First-principles data

1. MgTiZn6 (space group P4/mmm), Cd substituting for Mg, 1 in 4: r2SCAN+SOC electronic density of states near the Fermi level (within about 0.4 eV) 0.489 states/eV per atom
2. V2LaSi2C (space group No. 123), Ge incorporated on the Si sublattice, substituted fraction x = 1/8: DFT-PBEsol substitution energy 0.09 eV
3. MgCu2SiS4 (space group Pmn21), W substituting for Cu, 1 in 8: mBEEF (remark: doubtful: it includes the strain energy of another functional's geometry) substitution energy 5.44 eV
4. CdSr2Sb2(100) surface (space group No. 36), d_slab = 9.5 Å: DFT-r2SCAN calculated E_gap 0.92 eV
5. CaRh2Al2 (space group P4/mbm): PBEsol+DMFT largest long-lived d-shell local moment in the paramagnetic state 0.000 μ_B, max. instantaneous d moment 1.086 μ_B, quasiparticle mass renormalization 1.044
6. HfCu3Cs2F12 (space group No. 166), neutral interstitial Cs, 36-atom host supercell, chemical potentials taken from the elemental phases: DFT-r2SCAN (remark: not the ground state) energy of formation -1.89 eV
7. cesium strontium fluoride (space group No. 167): DFT-HSE06 calculated width of the largest electronic gap close to EF 8.484 eV, calculated E_LUMO − E_HOMO 8.484 eV
8. Ti3AuC (space group Pm-3m), neutral Au interstitial, 40-atom cell: DFT-r2SCAN electronic density of states near the Fermi level (within about 0.4 eV) 0.688 states/eV per atom
9. 3R β-CuCNS (space group R3m), Fe substituting for Cu, 1 in 8: DFT-r2SCAN cell parameter a 3.794 angstrom, length of lattice vector c 16.37 angstrom, mean shortest interatomic distance from the doping site 1.906 angstrom, relative variation of the volume per atom 0.255 %
10. TaHf2Ca3N6(100) surface (space group No. 12), d_slab = 20.8 Å: SOGGA (remark: doubtful) electron work function 1.90 eV
11. Ga4Mn (space group No. 166), Ta incorporated on the Mn sublattice, substituted fraction x = 1/6: vdW-DF-C09 electronic density of states near the Fermi level (within about 0.4 eV) 0.361 states/eV per atom, spin polarization near EF 6.45 %, net μ_spin per cell 0.697 μ_B, largest atomic spin magnetic moment 0.762 μ_B
12. Al2InTi3(110) surface (space group No. 123), d_slab = 6.1 Å: DFT-r2SCAN specific surface energy 1.68 J m-2
13. hafnium disulfide, Te incorporated on the S sublattice in a sheet, substituted fraction x = 1/24: DFT-HSE06 valence band maximum below the vacuum level 6.79 eV
14. Ni2RuW (space group No. 119): PET-OMat-S (machine-learned potential) shear modulus (VRH average) 100.7 GPa, Young's modulus E in the Hill approximation 266.1 GPa, C11 315.4 GPa, C12 200.3 GPa, C13 206.8 GPa, C33 375.1 GPa
15. Fe2Pt3Ni (space group P4/mmm), (110) surface, 7.6 Å film: EAM (force field) specific surface energy 2.61 J m-2
16. RbIF, (101) film, about 8 Å thick (on the ordered crystal's own axes), with Na for the outermost Rb: DFT-r2SCAN valence band maximum below the vacuum level 5.27 eV
17. A15 Nb3Si, Sn incorporated on the Si sublattice, substituted fraction x = 1/8: DFT (LDA) electronic density of states near the Fermi level (within about 0.4 eV) 1.085 states/eV per atom
18. Cr5MgSe8 (space group No. 216): TPSS spin polarization near EF 99.82 %, largest atomic spin magnetic moment 3.622 μ_B
19. Ga4Cu4Ca3 (space group No. 217), Pt incorporated on the Cu sublattice, substituted fraction x = 1/16: PET-OMAD-S (machine-learned potential) substitution energy -1.30 eV
20. PdTi4S8(110) surface (space group No. 119), d_slab = 9.9 Å: DFT-r2SCAN specific surface energy 0.36 J m-2
21. 1T-platinum diselenide, neutral O interstitial, supercell size: 27 atoms: vdW-DF-C09 electronic density of states near the Fermi level (within about 0.4 eV) 0.215 states/eV per atom
22. CuAg5(010) surface (space group No. 8), d_slab = 7.1 Å: DFT-r2SCAN mean nearest-neighbour distance 2.687 angstrom, slab thickness between the outermost nuclei 5.754 angstrom, shortest nearest-neighbor distance 2.454 angstrom
23. RhCo5Ni2 (space group Pmmn), neutral Co-on-Ni antisite, 32-atom cell, from the pure elements: PET-OMat-S (machine-learned potential) energy of formation 0.05 eV
24. Sn4MgSe5 (space group No. 12), I incorporated on the Se sublattice (site 2 of 3), substituted fraction x = 1/15: r2SCAN-L electronic density of states near the Fermi level (within about 0.4 eV) 0.154 states/eV per atom
25. MoWTaP3 (space group No. 146), Hf incorporated on the W sublattice, substituted fraction x = 1/4: DFT-HSE06 substitution energy -1.67 eV
26. Zr3Pd2In (space group P4/mmm), neutral Pd-on-In antisite, 24-atom cell: MS-PBEl electronic density of states near the Fermi level (within about 0.4 eV) 0.993 states/eV per atom
27. orthorhombic silver gallium sulfide(010) surface, d_slab = 4.0 Å: GAM valence band maximum below the vacuum level 6.19 eV
28. BaCu2O3 (space group Cmmm): r2SCAN+D4 electronic density of states near the Fermi level (within about 0.4 eV) 0.300 states/eV per atom
29. perovskite OsNaO3(100) surface, d_slab = 5.4 Å: r2SCAN+rVV10 calculated E_gap 0.00 eV [experimental value: bulk OsNaO3 (Pnma): band gap = 0.1 eV (extrapolated to 0 K, by optical conductivity)]
30. CaSr2Ba3(100) surface (space group No. 65), d_slab = 9.9 Å: DFT-HSE06 (remark: doubtful: it includes the strain energy of another functional's geometry) specific surface energy 0.33 J m-2
31. Ga4Mg2Ca3 (space group No. 12): DFT-PBEsol shortest nearest-neighbor distance 2.602 angstrom
32. Al2Ni2CoTi(010) surface (space group No. 65), d_slab = 18.6 Å: optPBE-vdW electron work function 4.93 eV